rhombohedral As4CdGa4Se [R3m], temperature: 300 by HSE → HSE06 BTE lattice thermal conductivity κ_L in the best-conducting direction at 300 K 15.42 W m⁻¹ K⁻¹, average isotopically pure lattice thermal conductivity at 300 K (BTE, HSE06) 12.82 W m⁻¹ K⁻¹, fraction of the scattering of heat-carrying phonons arising from four-phonon (4ph) processes in an HSE06 Boltzmann transport calculation at 300 K 12.3 %, phonon mean free path at 50% cumulative lattice thermal conductivity at 300 K (BTE, HSE06) 66.6 nm, lattice thermal conductivity κ_a at 300 K (Boltzmann transport, HSE06 hybrid functional) 15.42 W m⁻¹ K⁻¹, HSE06-BTE κ_l ∥ b at 300 K 15.42 W m⁻¹ K⁻¹
tetragonal KLa5Te8 [I-4] by HSE → HSE06 BTE lattice thermal conductivity κ_L in the best-conducting direction at 300 K 1.15 W m⁻¹ K⁻¹
orthorhombic Ba2CdS3 [Pnma] by HSE → HSE06 BTE lattice thermal conductivity κ_L in the best-conducting direction at 300 K 1.90 W m⁻¹ K⁻¹
In2AlAs3 [I-4m2] by HSE → HSE06 BTE lattice thermal conductivity κ_L in the best-conducting direction at 300 K 22.62 W m⁻¹ K⁻¹
orthorhombic Pm2Se3 [Pnma] by HSE → HSE06 BTE lattice thermal conductivity κ_L in the best-conducting direction at 300 K 2.85 W m⁻¹ K⁻¹
tetragonal BeTe2Zn [I-42d], temperature: 300 by HSE → HSE06 BTE lattice thermal conductivity κ_L in the best-conducting direction at 300 K 16.48 W m⁻¹ K⁻¹, average isotopically pure lattice thermal conductivity at 300 K (BTE, HSE06) 17.13 W m⁻¹ K⁻¹, fraction of the scattering of heat-carrying phonons arising from four-phonon (4ph) processes in an HSE06 Boltzmann transport calculation at 300 K 9.0 %, phonon mean free path at 50% cumulative lattice thermal conductivity at 300 K (BTE, HSE06) 186.3 nm, lattice thermal conductivity κ_a at 300 K (Boltzmann transport, HSE06 hybrid functional) 16.48 W m⁻¹ K⁻¹, HSE06-BTE κ_l ∥ b at 300 K 16.48 W m⁻¹ K⁻¹
chalcopyrite CuGaTe2 [I-42d], temperature: 300 by HSE → HSE06 BTE lattice thermal conductivity κ_L in the best-conducting direction at 300 K 10.25 W m⁻¹ K⁻¹, average isotopically pure lattice thermal conductivity at 300 K (BTE, HSE06) 10.10 W m⁻¹ K⁻¹, fraction of the scattering of heat-carrying phonons arising from four-phonon (4ph) processes in an HSE06 Boltzmann transport calculation at 300 K 15.3 %, phonon mean free path at 50% cumulative lattice thermal conductivity at 300 K (BTE, HSE06) 160.6 nm, lattice thermal conductivity κ_a at 300 K (Boltzmann transport, HSE06 hybrid functional) 9.76 W m⁻¹ K⁻¹, HSE06-BTE κ_l ∥ b at 300 K 9.76 W m⁻¹ K⁻¹; vs experimental value: thermal conductivity = 6.7 W/(m K) (300 K, less the electrons' part, lattice part)
tetragonal Cd2CuInS4 [I-42m] by HSE → HSE06 BTE lattice thermal conductivity κ_L in the best-conducting direction at 300 K 8.34 W m⁻¹ K⁻¹